Calculated properties

When ThBeAl (P-62m) is calculated with the learned potential PET-MAD, at its own relaxed structure and not DFT's, the MLIP-relaxed volume is 19.45 Å3/atom, the ML-potential energy of formation for structures optimised with the same potential is -0.205 eV atom⁻¹ and the ML-potential decomposition energy (negative if stable, all structures relaxed with the same potential) is 111 meV atom⁻¹.
We ran anisotropic Eliashberg theory in r²SCAN on CuBe3 (I4/mmm) and found that its anisotropic Eliashberg T$_c$ (r2SCAN) is 0.3 K.
We ran DFT (r2SCAN) on Hf2SnB3 (P-6m2) and found that its ρ(300 K) is 13.0 micro-ohm cm.
We ran hybrid DFT (HSE06) on Ga1 H6 N1 O6 P2 (P6$_3$) and found that its theoretical minimum direct band gap is 6.59 eV.
When Al1 As2 Cs2 Li1 (Ibam) is calculated with r²SCAN+rVV10, the magnetization M is 0.00 Bohr magnetons per atom.
We ran DFT (r2SCAN) on Sc1 Sn2 (I4$_1$/amd) and found that its crystal density is 6.64 g/cm3, its energy above the lowest-energy combination of other phases is -10 meV atom⁻¹, its E$_{coh}$ is 3.99 eV atom⁻¹ and its density of states at the Fermi level is 0.47 per eV per atom.
We ran DFT (r2SCAN) on Ge2 Ni1 S2 (P2$_1$/c) and found that its V/N is 17.1 Å3/atom.
We ran r²SCAN+rVV10 on Nb2 Ta1 Te2 (I4/mmm) and found that its V/N is 22.4 Å3/atom.
When Au1 Cl1 I2 (P4$_1$2$_1$2) (ISPIN = 1) is calculated with r²SCAN+rVV10, the formation enthalpy is -0.18 eV atom⁻¹.
We ran DFT (r2SCAN) on Ca1 Tl2 Y1 (Fm$\bar{3}$m) and found that its crystal density is 8.04 g/cm3, its energy above the lowest-energy combination of other phases is 30 meV atom⁻¹, its E$_{coh}$ is 3.07 eV atom⁻¹ and its density of states at the Fermi level is 0.53 per eV per atom.
We ran Boltzmann equation in PET-OMAD (on a structure that the potential relaxed and DFT didn't) on marcasite-type OsP2 (Pnnm) (temperature: 300) and found that its MFP below which phonons contribute 50% of κ$_{lat}$ at room temperature (ML potential, BTE) is 133.7 nm.
When Cu1 O3 Ta1 (R$\bar{3}$c) is calculated with DFT (r2SCAN), the B$_0$ is 236 GPa.
When B1 Ni4 Pd2 Sc2 (P4/mmm) is calculated with DFT (r2SCAN), the formation enthalpy is -0.59 eV atom⁻¹.
When Ga1 Ni5 Pd1 Te2 (I4mm) is calculated with anisotropic Eliashberg theory in PBEsol, the superconducting critical temperature T$_c$ (anisotropic Migdal–Eliashberg) is 0.0 K.
We ran DFT (r2SCAN) on Ni3 Pt3 Sc1 V1 (P6$_3$/mmc) and found that its magnetization M is 0.04 Bohr magnetons per atom.
We ran DFT (r2SCAN) on Na1 Nb1 O2 (P6$_3$/mmc) and found that its maximum eigenvalue of the hole effective-mass tensor is 1.41 m_0, its energy separation between the highest and second-highest valence bands at the VBM k-point is 0.48 eV, its smallest splitting between the lowest and next conduction bands near the conduction band minimum is 0.04 eV, its minimum splitting between the top two valence bands near the VBM is 0.23 eV and its heavier-carrier mean m* is 1.56 m_0.
We ran DFT (r2SCAN) on C4 Nb1 Sc1 Zr2 (I4/mmm) and found that its magnetization M is 0.00 Bohr magnetons per atom.
When RbInZrBr6 (R3) is calculated with r²SCAN+rVV10, the formation enthalpy is -1.55 eV atom⁻¹.
When Cu1 P1 Se3 (P$\bar{3}$1m) is calculated with DFT (PBEsol), the crystal density is 5.17 g/cm3 and the density of states at the Fermi level is 0.73 per eV per atom.
When Hf1 S6 Ti2 (P2$_1$/m) is calculated with DFT (r2SCAN), the crystal density is 4.03 g/cm3, the energy above the lowest-energy combination of other phases is 12 meV atom⁻¹ and the E$_{coh}$ is 5.31 eV atom⁻¹.
We ran r²SCAN, for the best-conducting or the mean polarisation on Au1 Sc1 Si1 (P$\bar{6}$m2) and found that its photon energy at which the imaginary part of the interband dielectric function reaches 1 (highest-conductivity polarization or polarization average) is 0.51 eV.
We ran DFT (r2SCAN) on B1 Li1 Mg1 N2 (I$\bar{4}$m2) and found that its magnetization M is 0.00 Bohr magnetons per atom.
When La3 S2 Te2 (I2$_1$3) is calculated with r²SCAN+rVV10, the formation enthalpy is -2.07 eV atom⁻¹.
We ran hybrid DFT (HSE06) on boron thiophosphate (BPS$_4$) (I222) and found that its theoretical minimum direct band gap is 3.34 eV. In experiments on BPS4 (alloy, Ibam), the band gap is 3.3 eV (UV-vis-NIR spectroscopy).